First-principles data

Crystal; Space group; System; experimental value; Method; Result
CsLuW2O8; P-3m1; -; -; DFT (r2SCAN); electronic contribution to the dielectric constant from r2SCAN 2.71
Zn2InGaAs2Te2; Pm; -; -; G₀W₀@r²SCAN (with r²SCAN's spin-orbit coupling added); "theoretical smallest direct gap from G0W0 with spin-orbit coupling 1.24 eV; lowest direct bandgap relative to the fundamental bandgap (one-shot GW with spin-orbit interaction) 0.00 eV"
HfScAgSe4; Imma; (101) slab; -; DFT (r2SCAN); surface formation energy 0.54 J/m2
Mg4Zn3O7; I4/mmm; (110) surface; -; DFT (r2SCAN); surface formation energy 0.97 J/m2
Ga11In12Si2P23; P3m1; -; -; r²SCANh; net magnetization 0.00 μB per atom
Ni3TeO6; R3; -; -; r²SCAN+U; "density 6.36 g cm⁻³; E_compound − E_competing phases -39 meV atom⁻¹"
CrSbSe3; Pnma; -; net moment 0.6 μB/atom (at 1.8 K, by magnetometry, on a polycrystal); r²SCAN+rVV10; "maximum on-site magnetic moment 2.91 μB; magnetization 0.30 T; energy of the lowest non-ferromagnetic order relative to the ferromagnetic state 2 meV per magnetic atom"
TaHfSe4; P2/m; scheme: MBD-FI, parts: layers; -; HSE06+TS (on r²SCAN+rVV10's structures); HSE06 exfoliation energy E_exf with TS dispersion correction 28.7 meV Å⁻²